Calculated properties

Q: What does DFT (LDA) give for Cu1 P2 Sb1 Se6 [C2, No. 5] (remark: doubtful: it includes the strain energy of another functional's geometry)?
A: The formation energy is -0.07 eV/atom.

Task: estimate the DFT (PBEsol) result for orthorhombic Ag2SO4 [Fddd] (-1% biaxial strain in the (100) plane).
Answer: volume 13.4 Å³/atom
Experiment gives unstrained Ag2SO4 (Fddd) a volume of 13.40 Å³/atom (diffraction).

Q: What does rev-vdW-DF2 give for Ge1 O2 Pb1 [P4/nmm, No. 129]?
A: The volume is 17.6 Å³/atom.

Q: What does PW91 give for rhombohedral BiAlO$_3$ [R3c, No. 161] (at 10 GPa)?
A: The theoretical smallest direct gap is 2.959 eV.

Q: What does DFT (LDA) give for Mg1 Se3 Zn2 [P3m1, No. 156] (remark: doubtful)?
A: The lowest optical phonon at the zone centre (negative if imaginary) is 42.57 cm⁻¹.

Task: estimate the PBE+U result for SrCaHf2O6 [P4/mmm] (on the lattice of SrCaTi2O6) (remark: doubtful).
Answer: hole mass (harmonic mean over directions) 1.152 m_e

Task: estimate the GW (G0W0@PBEsol) result for ScAlN2 [P3m1] (at 20 GPa).
Answer: theoretical smallest direct gap 3.430 eV

Task: estimate the HSE06@PBE result for Mo4S6SeTe [Pm] (+2.25% shear strain between [010] and [001]).
Answer: theoretical band gap 1.00 eV

Q: What does DFT (PBEsol) give for Ge4 Mn1 Ta1 [C2/m, No. 12]?
A: The volume is 14.8 Å³/atom.

Task: estimate the rev-vdW-DF2 result for Br4 Cd1 Pb1 [P2/m, No. 10].
Answer: volume 32.1 Å³/atom

Q: What does DFT (LDA) give for In3 O6 Sc1 [R32, No. 155]?
A: The mean electron effective mass is 0.25 m_e.

Q: What does DFT (PBE) give for As2 Ga3 In1 Sb2 [R3m, No. 160]?
A: The formation energy is -0.21 eV/atom.

Task: estimate the DFT (PBE) result for Ni4N [P-43m] (+1% biaxial strain in the (001) plane).
Answer: volume 10.9 Å³/atom

Task: estimate the PET-MAD-S 1.6 (machine-learned potential) result for S5 Ta1 V1 [Pm, No. 6] (remark: without LO-TO splitting).
Answer: highest zone-center phonon frequency 410 cm-1

Task: estimate the LDA (VWN) result for Al4 Sr1 [I4/mmm, No. 139] (+3% biaxial strain in the (110) plane).
Answer: density of states within about 0.2 eV of the Fermi level 0.302 states/eV per atom

Q: What does DFT (PBEsol) give for Ge2 O6 Ti1 [C222, No. 21]?
A: The volume is 17.7 Å³/atom.

Task: estimate the DFT (PBEsol) result for La2ReO5 [I4/m] (-1% uniaxial strain along [110]).
Answer: lattice constant c 5.980 Å, density 7.690 g/cm³, mean distance to the nearest neighbour 2.101 Å, shortest distance from O to its first shell of neighbours 1.927 Å, longest distance from O to its first shell of neighbours 2.395 Å and mean transverse strain 0.342 %

Q: What does MACE-MPA-0 (machine-learned potential) give for Cd3 Hg1 S3 Se1 [P3m1, No. 156]?
A: The lowest optical phonon at the zone centre (negative if imaginary) is 25.54 cm⁻¹.

Q: What does DFT (r2SCAN) give for Br6 Cs2 Mg1 Pb1 [P4/mmm, No. 123]?
A: The mean electron effective mass is 0.23 m_e.

Q: What does DFT (PBE) give for wurtzite InSb [P63mc]?
A: The formation energy is -0.12 eV/atom.
Measurements on InSb (ZnS type, F-43m) find a formation enthalpy of -30.7 kJ/mol, or -0.159 eV/atom (298 K).

Task: estimate the GFN1-xTB (tight binding) result for Au1 Cl6 Cu5 [R3, No. 146] (remark: without LO-TO splitting).
Answer: highest zone-center phonon frequency 255 cm-1

Task: estimate the DFT (r2SCAN) result for Mg2 O6 Si1 Ti1 [R3, No. 146] (+1.6% biaxial strain in the (10-10) plane, other dimensions held).
Answer: mean distance to the nearest neighbour 1.867 Å, shortest distance from Mg to its first shell of neighbours 2.037 Å and longest distance from Mg to its first shell of neighbours 2.208 Å

Task: estimate the DFT (LDA) result for NaCl-type TmSb (remark: doubtful: the average over energy may be far from the value at the Fermi level itself, and can even change the other way).
Answer: density of states within about 0.2 eV of the Fermi level 4.283 states/eV per atom

Q: What does DFT (LDA) give for YNbAs2Cl2 [P-6m2]?
A: The theoretical band gap is 0.00 eV.